DFT results

Within PW91, Hf2ZrTi2N5 (I4/mmm) is found to have a density of electronic states g(E) within roughly 0.2 eV on either side of the Fermi level of 0.391 states/eV per atom.

ThRu3B2 (P6/mmm) was studied in rev-vdW-DF2, where its density of electronic states g(E) within roughly 0.4 eV on either side of the Fermi level equals 0.689 states/eV per atom.

Within PET-OMat-S (machine-learned potential), Si7C (P-43m) is found to have an enthalpy of mixing ΔH_mix with respect to pure Fd-3m carbon and Fd-3m silicon of 160.6 meV atom⁻¹.

3R-CuInO2 was studied in DFT (PBEsol), where its calculated band gap equals 0.37 eV.

A neutral W vacancy defect (Vac_W) in NbWSe4 (P-6m2) (24-atom supercell, referenced to the pure elements) was studied in DFT (r2SCAN) (remark: doubtful: it includes the strain energy of another functional's geometry), where its formation energy equals 4.63 eV.

A sheet of Sn3Se2S2O2 was studied in r²SCAN+D3(BJ), where its E_vac − E_CBM equals 4.59 eV.

the AgCuSn (001) surface (I4/mmm) (12.6 Å thick layer) was studied in DFT (PBEsol), where its vacuum work function equals 4.43 eV.

Within hybrid DFT (HSE06), the (100) surface of LaCuOSe (P4/nmm) (4.0 Å film) is found to have a calculated min. direct gap of 2.082 eV. Measurements on bulk LaCuOSe (P4/nmm) find a band gap of 2.82 eV.